Calculated properties

Compound & Space group & Case & Theory & Remark & Result & expt. \\
\hline
rock-salt TiN & Fm-3m & - & PBE & - & density of states within about 0.2 eV of the Fermi energy 0.393 states/eV per atom; mean Fermi velocity ⟨v$_F$⟩ 7.454 10⁵ m/s & - \\
fluorite-type Ga$_2$Pt & Fm$\bar{3}$m, no. 225 & - & SCAN & - & density of states within about 0.2 eV of the Fermi energy 0.351 states/eV per atom; mean Fermi velocity ⟨v$_F$⟩ 11.27 10⁵ m/s & - \\
BaSb$_2$ & P2$_1$/m, no. 11 & - & PBEsol & - & density of states within about 0.2 eV of the Fermi energy 0.200 states/eV per atom & - \\
Mo & - & - & WC & - & density of states within about 0.2 eV of the Fermi energy 0.631 states/eV per atom; mean Fermi velocity ⟨v$_F$⟩ 7.721 10⁵ m/s & - \\
ZnNiNbY & Pm, no. 6 & - & PBE & - & density of states within about 0.2 eV of the Fermi energy 1.029 states/eV per atom; mean Fermi velocity ⟨v$_F$⟩ 1.892 10⁵ m/s & - \\
Mn$_2$BaSb$_2$ & I4/mmm, no. 139 & -1.2% uniaxial strain along [110] & PBE & not the ground state & density of states within about 0.2 eV of the Fermi energy 0.817 states/eV per atom; spin polarization near E$_F$ -39.59 %; max. atomic spin moment m$_s$ 4.062 μB & unstrained Mn2BaSb2 (tetragonal ThCr2Si2-type, I4/mmm): ordered moment 3.83 μB (single crystal, for Mn, 6 K, single-crystal neutron diffraction) \\
TaBiBa$_2$O$_6$ & P4/mmm, no. 123 & - & LDA & - & density of states within about 0.2 eV of the Fermi energy 0.096 states/eV per atom & - \\
W$_2$VGe$_3$Si$_3$ & I4mm, no. 107 & - & r2SCAN & - & density of states within about 0.2 eV of the Fermi energy 0.284 states/eV per atom & - \\
TaSi$_2$ & P6$_4$22, no. 181 & on the lattice of CrSi2 & PBEsol & - & density of states within about 0.2 eV of the Fermi energy 0.370 states/eV per atom & - \\
Ag$_3$V & Pm$\bar{3}$m, no. 221 & - & PW91 & - & density of states within about 0.2 eV of the Fermi energy 0.705 states/eV per atom; mean Fermi velocity ⟨v$_F$⟩ 3.360 10⁵ m/s; spin polarization near E$_F$ 33.03 %; max. atomic spin moment m$_s$ 2.621 μB & - \\
1T-NbTe$_2$ & P$\bar{3}$m1, no. 164 & - & r2SCAN & - & density of states within about 0.2 eV of the Fermi energy 0.605 states/eV per atom; mean Fermi velocity ⟨v$_F$⟩ 4.866 10⁵ m/s & - \\
YCl & F$\bar{4}$3m, no. 216 & - & r²SCAN+rVV10 & doubtful: the average over energy may be far from the value at the Fermi level itself, and can even change the other way & density of states within about 0.2 eV of the Fermi energy 0.784 states/eV per atom & - \\
SnTiS$_2$Se$_2$ & C2/m, no. 12 & +3% uniaxial strain along [010], other dimensions held & PBE+D3(BJ) & - & density of states within about 0.2 eV of the Fermi energy 0.265 states/eV per atom; ΔE vs. the undeformed cell 6.317 meV/atom; uniaxial stress σ (positive in tension) 3.150 GPa & - \\
B2 ZrCu & - & +2% biaxial strain in the (111) plane, other dimensions held & LDA+SOC & doubtful: the average over energy may be far from the value at the Fermi level itself, and can even change the other way & density of states within about 0.2 eV of the Fermi energy 1.412 states/eV per atom & - \\
GaNi$_2$As & Pmc2$_1$, no. 26 & +3% shear strain between [010] and [001] & PBE & - & density of states within about 0.2 eV of the Fermi energy 0.376 states/eV per atom; ΔE vs. the undeformed cell 3.516 meV/atom; shear stress τ 2.727 GPa & - \\
ordered LaAuGe$_{0.5}$Sn$_{0.5}$ & P3m1, no. 156 & - & WC & doubtful & density of states within about 0.2 eV of the Fermi energy 0.161 states/eV per atom & - \\
Ta$_6$BSi$_2$ & P$\bar{6}$2m, no. 189 & - & PBE & - & density of states within about 0.2 eV of the Fermi energy 1.002 states/eV per atom & - \\
TaSiC2 & P3m1 & -1.2% uniaxial strain along [0001] & PBEsol & - & density of states within about 0.2 eV of the Fermi energy 0.263 states/eV per atom; ΔE vs. the undeformed cell 1.820 meV/atom; uniaxial stress σ (positive in tension) -4.056 GPa & - \\
Ag$_3$Ir$_3$Sb$_2$ & P4mm, no. 99 & - & PBEsol & - & density of states within about 0.2 eV of the Fermi energy 0.475 states/eV per atom & - \\
AlHf & P$\bar{6}$m2, no. 187 & - & PBE & - & density of states within about 0.2 eV of the Fermi energy 1.091 states/eV per atom; mean Fermi velocity ⟨v$_F$⟩ 3.782 10⁵ m/s & - \\
MoTiN & I$\bar{4}$m2, no. 119 & - & WC & - & density of states within about 0.2 eV of the Fermi energy 0.520 states/eV per atom & - \\
NbMoS4 & P-6m2 & -0.75% uniaxial strain along [11-20] & rev-vdW-DF2 & - & density of states within about 0.2 eV of the Fermi energy 0.438 states/eV per atom; ΔE vs. the undeformed cell 0.553 meV/atom; uniaxial stress σ (positive in tension) -1.322 GPa & - \\
Ni$_3$PtGe$_2$Si$_2$ & Pm, no. 6 & +2% uniaxial strain along [001] & r2SCAN & - & density of states within about 0.2 eV of the Fermi energy 0.301 states/eV per atom & - \\
LiCuPbN2 & P-4m2 & at 12 GPa & PBEsol & doubtful & density of states within about 0.2 eV of the Fermi energy 0.113 states/eV per atom & - \\